| crystal | space group | system | theory | theoretical energy band gap [eV] | measured |
|---|---|---|---|---|---|
| zincblende AlN | - | - | HSE06 | 4.59 | band gap 5.4 eV (zincblende, indirect) |
| orthorhombic ZrSSe | I2_12_12_1, No. 24 | - | HSE06@PBE | 2.80 | ZrSSe (alloy, P-3m1): band gap 1.32 eV (optical absorption) |
| rhombohedral ordered AlP0.5As0.5 | R3m, No. 160 | - | HSE06@PBE | 2.05 | - |
| monoclinic HfO2 | P2_1/c, No. 14 | - | GW (G0W0@PBE) | 5.65 | band gap 6.0 eV (monoclinic, approximate) |
| rhombohedral GaAlNP | R3m, No. 160 | under an applied pressure of 2.5 GPa | AM05 | 0.00 | - |
| tetragonal Ba2CaWO6 | I4/m, No. 87 | - | HSE06@PBE | 4.75 | optical gap 3.6 eV (at room temperature, from the onset of optical absorption) |
| orthorhombic Nb2Ti3N5 | Immm, No. 71 | - | PBEsol | 0.00 | - |
| rhombohedral ordered AlAs0.5Sb0.5 | R3m, No. 160 | +4.5% shear, axes [1-100] and [0001] | PBE | 0.34 | - |